{"formula": "NiMnO2", "sg": "Cmmm, #65", "case": "at 8 GPa", "xc": "HSE06", "highest spin moment of any atom [μ_B]": 4.390}
{"formula": "Cu2MgCa3", "sg": "P4/mmm, #123", "case": "+1% biaxial strain in the (100) plane", "xc": "PBEsol", "lowest ω_opt(Γ) (< 0 if imaginary) [1/cm]": 69.06}
{"formula": "NbCa5O6", "sg": "C2/m, #12", "case": "+2.4% uniaxial strain along [100]", "xc": "PBEsol", "unit cell dimension a [angstrom]": 5.861, "cell parameter along the b axis [angstrom]": 9.859, "c lattice constant [angstrom]": 5.690, "D_calc [g cm⁻³]": 4.182, "mean distance to the closest neighbouring atom [angstrom]": 2.275, "d_min(Ca–first shell) [angstrom]": 2.325}
{"formula": "Ni3CuMo2Ti6", "sg": "I4mm, #107", "xc": "PBEsol", "N(E) within ~0.4 eV of E_F [states/eV per atom]": 1.084, "frequency of the highest optical mode at Γ in the computed cell [1/cm]": 294.9}
{"formula": "AuCuEr2", "sg": "Fm-3m, #225", "xc": "r2SCAN+SOC", "N(E) within ~0.2 eV of E_F [states/eV per atom]": 1.602, "highest spin moment of any atom [μ_B]": 2.686, "maximum on-site orbital magnetic moment (absolute value) [μ_B]": 1.041}
{"formula": "NiBa3O4", "sg": "I4/mmm, #139", "case": "on the lattice of Ba3PtO4", "xc": "PBEsol", "calculated min. direct gap [eV]": 1.317}
{"formula": "TaTe4", "sg": "P4/mcc, #124", "case": "-0.8% uniaxial strain along [001]", "measured": "unstrained TaTe4 (P4cc): volume 28.89 Å³/atom (diffraction)", "xc": "r2SCAN", "cell volume per atom [Å^3/atom]": 30.1}
{"formula": "Mg6CaSr2N6", "sg": "P-31m, #162", "xc": "PBEsol", "B_0 [GPa]": 102}
{"formula": "AlBP2", "sg": "P-4m2, #115", "case": "at 12 GPa", "xc": "r2SCAN", "relative change in volume ΔV/V_0 [%]": -8.305}
{"formula": "Au2HfSr", "sg": "P4/mmm, #123", "xc": "r2SCAN+rVV10", "remark": "doubtful", "mean carrier speed at the Fermi energy [10⁵ m/s]": 4.270}
{"formula": "ReTaSi", "sg": "P-62m, #189", "xc": "PBEsol", "E_f [eV/atom]": -0.51}
{"formula": "MgCd2Zn2Se5", "sg": "Imm2", "xc": "HSE06", "calculated min. direct gap [eV]": 2.087}